Computed values

Calculations on rhombohedral In2O6SnZn (R3) (uniaxial [0001] strain of -2.4%) with r2SCAN0 yield a calculated minimum direct band gap of 4.163 eV.
Calculations on orthorhombic O3SrZn2 (Immm) (-3% (001) biaxial strain) with RS-DDH yield a calculated minimum direct band gap of 4.134 eV.
Calculations on rhombohedral Al3As2In2Sb3 (R3m) (-4.5% (0001) biaxial strain) with optB86b-vdW (remark: doubtful: the gap is so narrow that the bands may be crossed or inverted) yield a calculated minimum direct band gap of 0.139 eV.
With rev-vdW-DF2, we obtain for trigonal BiIS (P3m1) a calculated minimum direct band gap of 1.897 eV. Measurements on BiIS (Pnma) find a smallest direct gap of 1.63 eV (room-temperature photoluminescence peak).
Calculations on cubic BiRb3Se4 (I-43m) with GW (G0W0 from PBE) yield a calculated minimum direct band gap of 2.171 eV.
Calculations on rhombohedral CdS3Se2Zn4 (R3m) (same cell size and shape as MgZn4S3Se2) with HSE06 yield a calculated minimum direct band gap of 2.403 eV.
Calculations on monoclinic KO4TaTl2 (Cm) (-1.5% (001) biaxial strain, out-of-plane dimension fixed) with DD-RSH-CAM yield a calculated minimum direct band gap of 4.850 eV.
Calculations on monoclinic Se (C2/m) with HSE06+D3(BJ) yield a calculated minimum direct band gap of 1.126 eV. Experimentally, Se (P3221) has a smallest direct gap of 1.95 eV (at an unstated temperature).